Simulation summary

Formula & Space group & System & Functional & Result & expt. \\
\hline
(11-20) trigonal GaInAsSb surface & P3m1 & 8.7 Å thick & LDA & electron affinity 4.26 eV & - \\
monoclinic ZnCd3MgTe5 & Cm & neutral magnesium antisite on the cadmium site (site 2 of 3), cell size N_atoms = 30 & PBEsol & mean outward shift of the defect site's first shell of neighbours -0.024 Å; largest shift of a host atom 0.029 Å & - \\
(010) orthorhombic AlIn2P2Sb surface & Imm2 & 6.4 Å thick & CHGNet 0.3.0 (machine-learned potential) & surface energy 0.24 J/m² & - \\
rhombohedral Al4C3 & R-3m & - & PBE & volume 11.7 Å³ per atom & volume 11.42 Å³/atom (diffraction) \\
(010) orthorhombic MoWC surface & Pna2_1 & 12.2 Å thick & r²SCAN & work function 4.20 eV & - \\
hafnium carbide & - & thin film exposing the (001) face, thickness of about 14 Å, with substitution of the outermost Hf by Zr & PBEsol & density of states within about 0.2 eV of the Fermi level 0.129 states/eV per atom & - \\
tetragonal Ag3Cu5 & I4/mmm & - & LDA & energy of formation 0.11 eV per atom & - \\
(110) cubic double perovskite BYNO surface & - & 11.9 Å thick & PBEsol & surface energy 1.29 J/m² & - \\